DFT results

O$_2$Si (P1, No. 1) by DFT (PBEsol) → V/N 17.3 Å3/atom; vs observed: volume 14.74 Å³/atom (diffraction)
KNa2VO4 (I-42m), at 5 GPa by HSE06 hybrid DFT → V/N 13.8 Å3/atom
AsP$_2$Ta$_3$ (P-6m2, No. 187) by PET-OMat-S (machine-learned potential) → V/N 16.4 Å3/atom
Al$_2$AsInP$_2$ (Cm, No. 8) by PET-OMAD-S (machine-learned potential) → V/N 22.7 Å3/atom
tungsten tantalum titanium carbide WTaTiC$_3$ (P-6, No. 174) by BEEF-vdW → V/N 11.0 Å3/atom
Ti3Al (Fmmm) by DFT-LDA → V/N 15.6 Å3/atom; vs observed: Ti3Al (P63/mmc): volume 16.72 Å³/atom (300 K, diffraction)
copper niobium germanide CuNbGe (I4/mmm, No. 139) by r2SCAN+SOC → V/N 14.8 Å3/atom
Sr-Mg-Ag-Al compound SrMgAg$_2$Al$_2$ (C2/m, No. 12) by PET-MAD-S 1.6 (machine-learned potential) → V/N 22.4 Å3/atom
CdHg2Te3 (Cmc21) by DFT-LDA → V/N 33.6 Å3/atom
zirconium selenide ZrSe (P4/nmm, No. 129) by DFT (PBEsol) → V/N 19.7 Å3/atom
K2ScSbTeS3 (Pm) by DFT (PBEsol) → V/N 26.2 Å3/atom
zirconium zinc nitride Zr$_2$ZnN (C2/m, No. 12) by HSE06 hybrid DFT → V/N 16.1 Å3/atom
yttrium silver oxide YAgO$_2$ (P6$_3$/mmc, No. 194), under 16 GPa by r2SCAN meta-GGA → V/N 14.7 Å3/atom
Ca-Li compound CaLi (Pm-3m, No. 221) by BEEF-vdW → V/N 31.4 Å3/atom
Bi$_2$O$_2$S$_3$Sr$_2$ (C2/m, No. 12) by MACE-MPA-0 (machine-learned potential) → V/N 23.6 Å3/atom
BiSSbSeTe (Cm, No. 8) by vdW-DF → V/N 33.3 Å3/atom
Ba-Sr-Pd-Pt compound Ba$_4$Sr$_6$PdPt (C2/m, No. 12) by r2SCAN meta-GGA → V/N 50.9 Å3/atom
Ca-Au-Cu compound Ca$_4$AuCu (I422, No. 97), (001) biaxial strain, ε = -2% by SevenNet-0 (machine-learned potential) → V/N 28.8 Å3/atom
tetragonal GeO$_2$, ε_[110] = +0.8%, uniaxial by rigid-ion Morse (force field) → V/N 9.4 Å3/atom; vs observed: unstrained GeO2 (P42/mnm): volume 9.26 Å³/atom (diffraction)
Nb-Cu compound NbCu$_5$ (Cmmm, No. 65) by r2SCAN meta-GGA → V/N 12.7 Å3/atom
δ′-NTi$_2$ (I4$_1$/amd, No. 141) by PET-OMAD-S (machine-learned potential) → V/N 12.3 Å3/atom; vs observed: volume 12.58 Å³/atom (diffraction)
Ag-Au-Sn compound AgAuSn$_8$ (C222, No. 21) by r2SCAN+SOC → V/N 25.6 Å3/atom
Bi$_2$La$_2$PSbY$_2$ (P2/m, No. 10) by r2SCAN+SOC → V/N 31.4 Å3/atom
TaNbAu3 (Cmcm) by WC → V/N 17.2 Å3/atom